## trigonal Cu6Pd4Po4Te7 (space group P-3m1, trigonal)
r²SCAN results
volume: 22.6 Å³/atom

## rhombohedral MgHfN2 (space group R-3m, rhombohedral)
r²SCAN results
volume: 11.2 Å³/atom

## tetragonal ZnAl2GeSb4 (space group I-42m, tetragonal)
r²SCAN results
volume: 29.0 Å³/atom

## monoclinic Ni(BrO3)2 (nickel bromate) (space group P2_1, monoclinic)
r2SCAN+U results
volume: 14.1 Å³/atom

## Zr2TiN4 (space group Pnma)
r²SCAN results
volume: 11.6 Å³/atom

## tetragonal LiBaAgSiTe4 (space group I-4, tetragonal)
r²SCAN results
volume: 32.1 Å³/atom

## rhombohedral PbLaGaTiO6 (space group R3, rhombohedral)
r2SCANh results
volume: 11.9 Å³/atom

## hexagonal BaAs2O6 (space group P6_3/mcm, hexagonal)
HSE06 results
volume: 13.4 Å³/atom

## orthorhombic RhGa6 (space group Ccce, orthorhombic)
PBEsol results
volume: 16.5 Å³/atom

## rhombohedral ZnGa4ON4 (space group R3m, rhombohedral)
r²SCAN results
volume: 11.5 Å³/atom

## half-Heusler HfCoBi (space group F-43m, cubic)
r²SCAN results
volume: 19.4 Å³/atom

## orthorhombic Pd2GeAs (space group Pmn2_1, orthorhombic)
r²SCAN results
volume: 16.6 Å³/atom

## tetragonal Cd2SiTe4 (space group I-4, tetragonal)
r2SCAN+rVV10 results
volume: 32.3 Å³/atom

## hexagonal Al4Rh2O9 (space group P6_322, hexagonal)
HSE06 results
volume: 9.5 Å³/atom

## hexagonal PdAs (space group P6_3/mmc, hexagonal)
r²SCAN results
volume: 17.4 Å³/atom

## monoclinic Tl2Sb2O(PO4)2 (space group P2_1/c, monoclinic)
r²SCAN results
volume: 18.1 Å³/atom

## cubic ScZrH6 (space group Pm-3, cubic)
r²SCAN results
volume: 7.0 Å³/atom

## triclinic La3Ga2AlCr2O12 (space group P1, triclinic)
r²SCAN results
volume: 11.2 Å³/atom

## wurtz-stannite AgCd2GaS4
HSE06+D3 results
volume: 22.7 Å³/atom
measured: volume 23.30 Å³/atom (293 K, diffraction)

## trigonal Si19As4 (space group P3m1, trigonal)
r2SCANh results
volume: 20.6 Å³/atom

## Ti4VC5 (space group I4/m)
r²SCAN results
volume: 9.8 Å³/atom

## cubic K2NiF6 (potassium hexafluoronickelate(IV)) (space group Fm-3m, cubic)
r²SCAN results
volume: 14.4 Å³/atom

## Ti2Nb2Te (space group P4/nmm)
r2SCAN+rVV10 results
volume: 19.8 Å³/atom

## La3Al5O12 (space group Ia-3d)
HSE06 results
volume: 11.9 Å³/atom